With GFN1-xTB (tight binding), we obtain for AlAs (aluminum arsenide) a volume of 21.7 Å^3/atom. As measured, AlAs (F-43m) has a volume of 22.67 Å³/atom (diffraction).
Calculations on orthorhombic Pd$_{4}$Ni$_{2}$Ge$_{3}$ (palladium nickel germanide) (Amm2, orthorhombic) with r2SCAN yield a volume of 14.0 Å^3/atom.
Calculations on trigonal MgZn$_{7}$S$_{8}$ (magnesium zinc sulfide) (P3m1, trigonal) with MACE-MPA-0 (machine-learned potential) yield a volume of 20.6 Å^3/atom.
Calculations on orthorhombic RbYCdAs$_{2}$ (rubidium yttrium cadmium arsenide) (Cmc2$_{1}$, orthorhombic) with PET-OMat-S (machine-learned potential) yield a volume of 28.3 Å^3/atom.
Calculations on monoclinic Ge1 O8 Si2 Sn1 (C2, monoclinic) with MACE-MPA-0 (machine-learned potential) yield a volume of 16.8 Å^3/atom.
With PET-MAD-S 1.6 (machine-learned potential), we obtain for orthorhombic RuNi$_{2}$Si$_{6}$ (ruthenium nickel silicide) (Immm, orthorhombic) a volume of 13.6 Å^3/atom.
With PET-OMAD-S (machine-learned potential), we obtain for orthorhombic ZrTa$_{2}$C$_{3}$ (zirconium tantalum carbide) (Immm, orthorhombic) a volume of 11.4 Å^3/atom.
Calculations on orthorhombic As1 P1 Ta2 (Imm2, orthorhombic) with LDA yield a volume of 15.9 Å^3/atom.
With PBEsol, we obtain for monoclinic In3 Sb1 Se10 Sn4 (Pm, monoclinic) a volume of 26.4 Å^3/atom.
With PBEsol, we obtain for half-Heusler LiZnAs a volume of 17.0 Å^3/atom.
Calculations on Al4P2S3 (P-6m2) with PET-OMAD-S (machine-learned potential) yield a volume of 18.6 Å^3/atom.
With r2SCAN, we obtain for trigonal C1 N1 Nb1 W1 (P3m1, trigonal) a volume of 10.7 Å^3/atom.
Calculations on monoclinic Al4 As1 Bi2 P1 (Pm, monoclinic) with LDA yield a volume of 25.6 Å^3/atom.
With PBEsol, we obtain for baddeleyite-type NbNO (P2$_{1}$/c, monoclinic) a volume of 10.5 Å^3/atom. When it is measured, the volume is 10.65 Å³/atom (diffraction).
Calculations on tetragonal GaAlP$_{2}$ (gallium aluminum phosphide) (P-4m2, tetragonal) with r2SCAN yield a volume of 20.4 Å^3/atom.
Calculations on HfSTe (P3m1) with PBE+D3(BJ) yield a volume of 25.2 Å^3/atom.
Calculations on monoclinic W$_{2}$MoN$_{3}$ (tungsten molybdenum nitride) (Cm, monoclinic) with PET-MAD-S 1.6 (machine-learned potential) yield a volume of 10.1 Å^3/atom.
Calculations on orthorhombic MgZn$_{4}$S$_{5}$ (magnesium zinc sulfide) (Imm2, orthorhombic) with PBEsol yield a volume of 19.8 Å^3/atom.
Calculations on K3AgCrSeO8 (P3m1) with PBE yield a volume of 17.0 Å^3/atom.
With MACE-MPA-0 (machine-learned potential), we obtain for orthorhombic PtNiSi$_{2}$ (platinum nickel silicide) (Pmc2$_{1}$, orthorhombic) a volume of 13.7 Å^3/atom.
Calculations on Na6AuAgO4 (Cmmm) with r2SCAN yield a volume of 17.8 Å^3/atom.
Calculations on NbMo2 (Fmmm) with PBE yield a volume of 16.6 Å^3/atom.
With rev-vdW-DF2, we obtain for 1T-SnSSe a volume of 24.6 Å^3/atom.
Calculations on HfSi2N4 (R3m) with PBEsol yield a volume of 10.2 Å^3/atom.
Calculations on tetragonal In$_{3}$GaTe$_{4}$ (indium gallium telluride) (I-42m, tetragonal) with AM05 yield a volume of 31.0 Å^3/atom.
With PBEsol, we obtain for zircon-type HfSiO$_{4}$ a volume of 10.7 Å^3/atom. Measurements on HfSiO4 (I41/amd) find a volume of 10.73 Å³/atom (diffraction).
With revTPSS, we obtain for Sr2ZnTeO6 (Fm-3m) a volume of 12.7 Å^3/atom.
With SevenNet-l3i5 (machine-learned potential), we obtain for orthorhombic Ni-In-Bi compound Ni$_{2}$InBi (Pmn2$_{1}$, orthorhombic) a volume of 17.7 Å^3/atom.
With PBE, we obtain for triclinic C1 Ge1 Si10 Sn8 (P1, triclinic) a volume of 24.7 Å^3/atom.
Calculations on tetragonal SrTiO$_{3}$ with SevenNet-l3i5 (machine-learned potential) yield a volume of 12.2 Å^3/atom. As measured, SrTiO3 (I4/mcm) has a volume of 11.84 Å³/atom (diffraction).
With MACE-MPA-0 (machine-learned potential), we obtain for orthorhombic CoNiSi$_{2}$ (cobalt nickel silicide) (Pmc2$_{1}$, orthorhombic) a volume of 11.9 Å^3/atom.
Calculations on monoclinic Cd3 Mg4 S5 Se3 Zn1 (Cm, monoclinic) with PET-MAD-S 1.6 (machine-learned potential) yield a volume of 24.5 Å^3/atom.